W2MoSe4Te2 [P-6m2] | HSE (remark: doubtful: it includes the strain energy of another functional's geometry) | E_f: -0.50 eV/atom
C5H5Cl3GaN [P21/c] | HSE06+D3(BJ) | E_f: -0.43 eV/atom
MgV2O6 [P-31m] | HSE | E_f: -2.43 eV/atom; vs observed: MgV2O6 (C2/m): formation enthalpy = -2200.5 kJ/mol (298 K)
ScPd2Ga4 [R-3m] | rVV10 (remark: doubtful: it includes the strain energy of another functional's geometry) | E_f: -0.54 eV/atom
NbCu2 [P6/mmm] | MACE-MPA-0 (machine-learned potential) | E_f: 0.03 eV/atom
MgIn4Sb4S [R3m] | HSE (remark: doubtful: it includes the strain energy of another functional's geometry) | E_f: -0.40 eV/atom
Hf2Co3NiSi4 [P-4m2] | PET-OMat-S (machine-learned potential) | E_f: -0.74 eV/atom
Sn5C4O [R-3m] | SOGGA | E_f: 0.70 eV/atom
Lu4InGaN2 [P-6m2] | r2SCAN+SOC | E_f: -1.23 eV/atom
Co3Ir3Al5Ge [Cmm2] | r²SCAN | E_f: -0.70 eV/atom
Mn4Pd8MgGaBi2 [C2/m] | GGA-PBEsol | E_f: -0.26 eV/atom
Na2AuGaF6 [C2/m] | LDA | E_f: -2.57 eV/atom
HfTaF6 [Fm-3m] | GGA-PBEsol (remark: doubtful: a missing or small moment may come from starting with too little spin, or none) | E_f: -2.82 eV/atom
Sc2Bi2Sb2Se9 [Cm] | r2SCAN+rVV10 (remark: doubtful: it includes the strain energy of another functional's geometry) | E_f: -0.88 eV/atom
Cu2Pd5 [C2/m] | MACE-MPA-0 (machine-learned potential) | E_f: -0.06 eV/atom
TaW2Mo5 [P4/mmm] | HSE (remark: doubtful: it includes the strain energy of another functional's geometry) | E_f: -0.08 eV/atom
Cr2Fe2PtNi3 [I4mm] | r²SCAN (remark: doubtful: it relaxed to a cell whose proportions differ from the given one's by over 8%) | E_f: 0.00 eV/atom
BiPO4 [I41/amd] | MACE-MPA-0 (machine-learned potential) | E_f: -2.12 eV/atom; vs observed: BiPO4 (monoclinic, P21/c): formation enthalpy = -1173 kJ/mol
Hg4ZnSe4Te [Imm2] | GGA-PBEsol | E_f: -0.25 eV/atom
Mn2Ir4GaAl [P4/mmm] | r²SCAN | E_f: -0.62 eV/atom
CaMg2Hf9N3 [P-3m1] | HSE (remark: doubtful: it includes the strain energy of another functional's geometry) | E_f: -0.55 eV/atom
LiAgAlInS4 [I-4] | HSE | E_f: -1.00 eV/atom
pyrite-type SiO2 [Pa-3] | HSE | E_f: -2.35 eV/atom; vs observed: SiO2 (P3221): formation enthalpy = -910.6 kJ/mol (298.15 K, CODATA key value)
RbAgBr3 [I4/m] | PET-MAD-S 1.6 (machine-learned potential) | E_f: -1.17 eV/atom
Li4IrAuIn2 [P-6m2] | vdW-DF-cx (remark: doubtful: it includes the strain energy of another functional's geometry) | E_f: -0.23 eV/atom
La8Bi2Te4SeS [C2/m] | BEEF-vdW | E_f: -1.55 eV/atom
Nb3VO8F4 [Pmm2] | HSE | E_f: -2.86 eV/atom
Pt2NiCuAl6 [P3m1] | HSE | E_f: -0.80 eV/atom
Sn2Zn2SeTe3 [I4/mmm] | PET-OMAD-S (machine-learned potential) | E_f: -0.23 eV/atom
NiCuAl4 [C2/m] | GGA-PBEsol | E_f: -0.21 eV/atom
Cd2SiGeO6 [R-3], ordered R-3 structure with 0% unlike-atom pairs | HSE | E_f: -1.79 eV/atom
Sc2In2Al3As7 [Cm] | PET-OMat-S (machine-learned potential) | E_f: -0.40 eV/atom